DFT results

Formula & Symmetry & System & experimental value & Method & Mean atomic volume [Å^3/atom] \\
\hline
monoclinic SnSSe & P2/m, #10 & under uniaxial strain of +3% in the [001] direction & - & PBE+D3(BJ) & 24.3 \\
triclinic Li$_{2}$CuW$_{2}$O$_{8}$ & P-1, #2 & under uniaxial strain of +1.5% in the [100] direction & unstrained Li2CuW2O8 (P-1): volume 10.64 Å³/atom (diffraction) & PBE & 11.4 \\